DFT results

At the r²SCAN level, AgSn (P63/mmc) shows a theoretical density of 8.120 g/cm³, a nearest-neighbor distance averaged over all atoms of 2.837 angstrom, a cell length a of 4.382 angstrom, a unit-cell parameter c of 5.574 angstrom and a closest interatomic contact involving tin of 2.888 angstrom.
At the PET-OMat-S (machine-learned potential) level, Li2Cd2NAs (No. 160) shows a C11 of 43.11 GPa, a C12 of 89.25 GPa, a C13 of 35.37 GPa, a C33 of 119.7 GPa and a C44 of 30.43 GPa.
According to r²SCAN, GeTiO3 (Amm2) has a volume of 12 Å³ per atom.
At the GGA-PBE level, orthorhombic MnAl6 (biaxial ε_∥ = +2.25%, (001) plane) shows a volume of 16 Å³ per atom.
According to MACE-MPA-0 (machine-learned potential), the magnesium zinc oxide Mg4Zn3O7 (No. 166) (ordered R-3m structure with 14% unlike-atom pairs) has a volume of 10 Å³ per atom.
At the GGA-PBEsol level, the platinum mercury oxide PtHgO2 (No. 14) (uniaxially strained by +2% along [010], zero transverse strain) shows a nearest-neighbor distance averaged over all atoms of 2.038 angstrom, a shortest O–neighbor distance in the first coordination shell of 2.001 angstrom and a first-shell O bond distance (max.) of 2.150 angstrom.
At the GGA-PBE level, the mercury bismuth oxide HgBiO2 (No. 194) (at 6 gigapascals) shows a volume of 19 Å³ per atom.
According to GGA-PBE, the gold silver indium antimonide Au3Ag2In2Sb3 (No. 12) has an E_form of 0.1 eV atom⁻¹.
According to GGA-PBEsol, TaFeGe (P-62m) (spins ferromagnetic) has a cell length a of 6.189 angstrom, a unit-cell parameter c of 3.745 angstrom, a theoretical density of 12.40 g/cm³ and a nearest-neighbor distance averaged over all atoms of 2.472 angstrom.
According to CHGNet 0.3.0 (machine-learned potential), PtCoOSe (R3m) (+3% uniaxial strain along [11-20]) has an energy relative to the unstrained structure of 1.058 meV atom⁻¹ and an axial stress under uniaxial loading (tensile positive) of 0.688 GPa.
According to PET-OMat-S (machine-learned potential), the hafnium titanium oxide HfTiO4 (No. 5) (biaxial ε_∥ = +1%, (001) plane) has a volume of 13 Å³ per atom.
At the SevenNet-l3i5+D3(BJ) (machine-learned potential) level, SnSi2O6 (No. 5) shows an E_form of -2.3 eV atom⁻¹.
At the PBE0@PBE level, the yttrium tantalum oxide YTaO4 (No. 115) (at 4 gigapascals) shows a calculated direct band gap of 5.473 eV. Measurements on YTaO4 (C2/c) at ambient pressure find a band gap of 5.0 eV (transmittance).
According to GGA-PBEsol, NiZnSn2 (P-3m1) has an E_form of -0.2 eV atom⁻¹.
According to GGA-PBEsol, Ce3TaO6Cl3 (No. 176) (biaxial ε_∥ = +2.4%, (0001) plane) has a net spin moment of 0.2 μ_B/atom.
According to PBE+U, the lithium molybdenum nickel oxide Li2MoNi3O8 (No. 186) has a cell length a of 5.868 angstrom and a unit-cell parameter c of 9.562 angstrom.
According to GGA-PBEsol, the lanthanum aluminum germanide LaAl2Ge2 (No. 164) (biaxial ε_∥ = -1.5%, (0001) plane) has a lattice strain Δd/d_0 of the (0001) planes of 1.375 %.
At the MACE-MPA-0 (machine-learned potential) level, the strontium lutetium niobium oxide Sr2LuNbO6 (No. 38) shows a lowest ω_opt(Γ) (< 0 if imaginary) of 31.20 cm^-1.
According to PET-OMat-S (machine-learned potential), the magnesium cadmium zinc selenide MgCd3Zn3Se7 (No. 160) ((0001) biaxial strain, ε_∥ = +4.5%, ε_⊥ = 0) has an energy relative to the unstrained structure of 33.59 meV atom⁻¹ and an average in-plane stress (tensile positive) of 4.036 GPa.
According to HSE06@PBE, the magnesium cadmium sulfide Mg3CdS4 (No. 187) has a calculated direct band gap of 2.974 eV.
According to r²SCAN, Ca3GeSe4 (No. 47) has an E_form of -1.7 eV atom⁻¹.
According to GGA-PBEsol, PtNi3 intermetallic (No. 10) has an electronic DOS in a window of about ±0.2 eV centered on the Fermi energy of 1.457 states/eV per atom, an average Fermi velocity of 2.691 10⁵ m/s, an electron spin polarization in an energy window around E_F of -55.93 % and a largest on-site spin moment of 0.718 μ_B.
According to PET-MAD-S 1.6 (machine-learned potential), the zirconium tantalum molybdenum carbide ZrTa2Mo3C6 (No. 10) ((001) biaxial strain, ε_∥ = +2.4%, ε_⊥ = 0) has an energy relative to the unstrained structure of 22.98 meV atom⁻¹ and an average in-plane stress (tensile positive) of 13.39 GPa.
According to SevenNet-0+D3(BJ) (machine-learned potential), the lithium bismuth oxide LiBiO2 (No. 187) (remark: without LO-TO splitting) has a highest-frequency Γ mode without LO–TO splitting of 339 cm^-1.